{"formula": "TiGa2SrO6", "sg": "R32, no. 155", "xc": "LDA", "mean electron effective mass [electron masses]": 1.10}
{"formula": "Mn2CoPd", "sg": "P-6m2", "xc": "PBE", "remark": "not the ground state", "Drude plasma energy (along c) [eV]": 4.359, "resistivity times mean free path, ρλ (mean over directions) [10⁻¹⁶ Ω m²]": 10.98, "resistivity times mean free path, ρλ (in the basal plane) [10⁻¹⁶ Ω m²]": 10.47, "resistivity times mean free path, ρλ (along c) [10⁻¹⁶ Ω m²]": 12.19}
{"formula": "TiC", "sg": "Fm-3m", "case": "on the lattice of VC", "xc": "rSCAN", "calculated band gap [eV]": 0.00}
{"formula": "PdCoF4", "sg": "Cmmm, no. 65", "xc": "SevenNet-l3i5 (machine-learned potential)", "remark": "without LO-TO splitting", "highest zone-center phonon frequency [cm⁻¹]": 462}
{"formula": "V4TaSc", "sg": "F-43m, no. 216", "xc": "PBEsol", "density of states within about 0.2 eV of the Fermi level [states/eV per atom]": 2.286}
{"formula": "cubic HfO2", "sg": "Fm-3m, no. 225", "xc": "LDA", "Poisson's ratio (Hill average)": 0.308, "longitudinal speed of sound in a polycrystal [km/s]": 6.385, "transverse speed of sound in a polycrystal [km/s]": 3.362, "elastic Debye temperature [K]": 514.0, "lab value": "HfO2 (P21/c): Debye temperature = 484 K (polycrystal, from elastic constants, from sonic-resonance elastic moduli); HfO2 (phase not stated): Poisson's ratio = 0.25 (bulk value)"}
{"formula": "La2O3", "sg": "P6/mmm, no. 191", "case": "initialized in the P321 phase", "xc": "PBEsol", "lowest optical phonon at the zone centre (negative if imaginary) [cm⁻¹]": 73.88, "mean electronic relative permittivity": 3.723, "lab value": "La2O3 (P-3m1): electronic permittivity = 4 (from refractive index squared)"}
{"formula": "shandite-type Sn2Ni3S2", "sg": "R-3m, no. 166", "case": "+1% isotropic strain within the (11-20) plane", "xc": "PBEsol", "density of states within about 0.2 eV of the Fermi level [states/eV per atom]": 0.522, "energy relative to the unstrained cell [meV/atom]": 1.444, "mean in-plane stress, positive in tension [GPa]": 1.481}
{"formula": "GeBiSbS4", "case": "sheet", "xc": "HSE06", "calculated smallest direct gap [eV]": 0.733}
{"formula": "PtZrSSe3", "case": "sheet", "xc": "r²SCAN", "remark": "doubtful", "ionization potential [eV]": 5.70}
{"formula": "AlYN2", "sg": "C2/m, no. 12", "xc": "r²SCAN", "remark": "doubtful", "hole mass (harmonic mean over directions) [m_e]": 0.691}
{"formula": "Nb3HfO8", "sg": "C2/m, no. 12", "xc": "PBEsol", "formation energy [eV per atom]": -2.84}